- TiNbMo6 in P4/mmm, No. 123: SCAN density of states within about 0.2 eV of the Fermi level 0.582 states/eV per atom
- La3FeBi in R3m, No. 160, ε_biax = -2% in the (0001) plane: hybrid DFT (HSE06) density of states within about 0.2 eV of the Fermi level 0.692 states/eV per atom, energy relative to the unstrained cell 8.441 meV/atom, mean in-plane stress, positive in tension -2.402 GPa
- TiNbGe2As2 in P4mm, No. 99: hybrid DFT (HSE06) density of states within about 0.2 eV of the Fermi level 0.220 states/eV per atom
- Ti3Pt4 in I4/mmm, No. 139: DFT-PBEsol density of states within about 0.2 eV of the Fermi level 0.789 states/eV per atom, shear modulus (Hill average) 59.30 GPa, Young's modulus (Hill average) 161.6 GPa, elastic constant C11 223.2 GPa, elastic constant C12 197.9 GPa, elastic constant C13 152.4 GPa
- ZrTa3B4 in Pmm2, No. 25: hybrid DFT (HSE06) density of states within about 0.2 eV of the Fermi level 0.180 states/eV per atom
- Nb2CuCS2 in P3m1, -1.5% biaxial strain in the (11-20) plane: DFT (LDA) density of states within about 0.2 eV of the Fermi level 0.271 states/eV per atom
- Ca3In2Ga in Cmmm, No. 65: rev-vdW-DF2 density of states within about 0.2 eV of the Fermi level 0.449 states/eV per atom
- Rh5Zn in P4/mmm, No. 123, +2.4% biaxial (001) strain at constant perpendicular cell length: DFT (r2SCAN) density of states within about 0.2 eV of the Fermi level 1.319 states/eV per atom, energy relative to the unstrained cell 25.57 meV/atom, mean in-plane stress, positive in tension 11.56 GPa
- VFeSb in P63/mmc, +3% uniaxial strain along [1-100]: DFT (r2SCAN) (remark: doubtful: the cells may be in different spin or electronic states, so their differences needn't come from the stated change) density of states within about 0.2 eV of the Fermi level 0.748 states/eV per atom, spin polarisation near the Fermi level 18.60 %, largest spin moment on one atom 2.281 μB
- PdNi2Ge4 in R-3m, +1.5% biaxial strain in the (0001) plane: r2SCAN+rVV10 density of states within about 0.2 eV of the Fermi level 0.314 states/eV per atom, energy relative to the unstrained cell 5.638 meV/atom, mean in-plane stress, positive in tension 3.941 GPa
- Cu3Ga in I4/mmm, No. 139: DFT (LDA) density of states within about 0.2 eV of the Fermi level 0.295 states/eV per atom, mean Fermi velocity 11.09 10⁵ m/s
- ordered AlP0.75Sb0.25 in R3m, No. 160, uniaxial strain ε = +2.4% along [0001]: DFT-PBEsol density of states within about 0.2 eV of the Fermi level 0.074 states/eV per atom, energy relative to the unstrained cell 5.058 meV/atom, uniaxial stress, positive in tension 3.016 GPa
- Ta2NiIrPt2Zn2 in C222, No. 21, ε_biax = -1.6% in the (001) plane: DFT-PBEsol density of states within about 0.2 eV of the Fermi level 0.595 states/eV per atom, energy relative to the unstrained cell 9.984 meV/atom, mean in-plane stress, positive in tension -6.994 GPa
- BiTiO3 in R-3c: SCAN+rVV10 density of states within about 0.2 eV of the Fermi level 0.388 states/eV per atom
- Ti3Sn in Pm-3m, No. 221, +1% axial strain along [111] at fixed cross-section: DFT (r2SCAN) density of states within about 0.2 eV of the Fermi level 1.225 states/eV per atom, energy relative to the unstrained cell 1.377 meV/atom, uniaxial stress, positive in tension 2.410 GPa
- cobalt monoboride (CoB) in Pnma, No. 62: DFT-PBEsol density of states within about 0.2 eV of the Fermi level 0.194 states/eV per atom, energy relative to the Cmcm structure -26.22 meV/atom
- cobalt monosilicide (CoSi) in Pnma, No. 62: hybrid DFT (HSE06) density of states within about 0.2 eV of the Fermi level 0.193 states/eV per atom
- CsVSe2 in C2/c, No. 15: PBEsol+SOC density of states within about 0.2 eV of the Fermi level 0.636 states/eV per atom, largest spin moment on one atom 0.718 μB, largest orbital moment on one atom, in size 0.004 μB
- LaFe2Ge2 in I4/mmm: DFT (r2SCAN) density of states within about 0.2 eV of the Fermi level 0.693 states/eV per atom
- Mg3Au3Ge in R-3m, No. 166: LAK density of states within about 0.2 eV of the Fermi level 0.325 states/eV per atom
- Hf2RhCu3 in P4mm, No. 99, P = 4 GPa: DFT (r2SCAN) density of states within about 0.2 eV of the Fermi level 0.454 states/eV per atom
- Fe7Ga in I4/mmm, No. 139, ε_biax = +3% in the (110) plane: OFR2 density of states within about 0.2 eV of the Fermi level 0.547 states/eV per atom, spin polarisation near the Fermi level -31.27 %, largest spin moment on one atom 2.530 μB
- Au in Fm-3m, -0.75% uniaxial strain along [111]: optB86b-vdW density of states within about 0.2 eV of the Fermi level 0.287 states/eV per atom, mean Fermi velocity 13.38 10⁵ m/s, Drude plasma energy (mean over directions) 8.889 eV, Drude plasma energy (in the basal plane) 8.890 eV, Drude plasma energy (along c) 8.886 eV, resistivity times mean free path, ρλ (mean over directions) 8.452 10⁻¹⁶ Ω m²; vs measured: unstrained Au (Fm-3m): plasma energy 8.9 eV (Drude fit with constant interband permittivity), plasma energy 9.03 eV (Drude fit by eye to infrared optical constants), plasma energy 9 eV
- WAlO4 in Cmmm, -1% biaxial strain in the (001) plane: r2SCAN-L density of states within about 0.2 eV of the Fermi level 0.168 states/eV per atom, energy relative to the unstrained cell 3.618 meV/atom, mean in-plane stress, positive in tension -5.271 GPa
- Sc2CuAl3 in P-6m2, No. 187: SG4 density of states within about 0.2 eV of the Fermi level 0.585 states/eV per atom
- ZrW2Si2 in P4/mbm, No. 127, cell parameters taken from ZrTa2Si2: r2SCAN+SOC density of states within about 0.2 eV of the Fermi level 0.593 states/eV per atom
- D019 Fe3Ga, ε_biax = +0.8% in the (10-10) plane: DFT-PBEsol density of states within about 0.2 eV of the Fermi level 0.745 states/eV per atom, spin polarisation near the Fermi level 4.81 %, largest spin moment on one atom 2.211 μB, energy relative to the unstrained cell 1.191 meV/atom, mean in-plane stress, positive in tension 2.270 GPa; vs measured: unstrained Fe3Ga (Fm-3m): ordered moment 1.5 μB (for Fe, 298 K, site A)
- tantalum digermanide (TaGe2) in I4/mmm, No. 139: HISS+SOC density of states within about 0.2 eV of the Fermi level 0.200 states/eV per atom, mean Fermi velocity 10.21 10⁵ m/s
- InGa in Cmcm, on the lattice of InAl: LAK density of states within about 0.2 eV of the Fermi level 0.363 states/eV per atom, mean Fermi velocity 12.45 10⁵ m/s
- ZrPtSe3Te in P3m1, No. 156: LDA+SOC density of states within about 0.2 eV of the Fermi level 0.234 states/eV per atom
- HfSnS2Se2 in C2/m, No. 12: rVV10 density of states within about 0.2 eV of the Fermi level 0.235 states/eV per atom, shear modulus (Hill average) 17.70 GPa, Young's modulus (Hill average) 45.46 GPa, Poisson's ratio (Hill average) 0.284
- IrGe2 in Pnnm, No. 58: AM05 density of states within about 0.2 eV of the Fermi level 0.390 states/eV per atom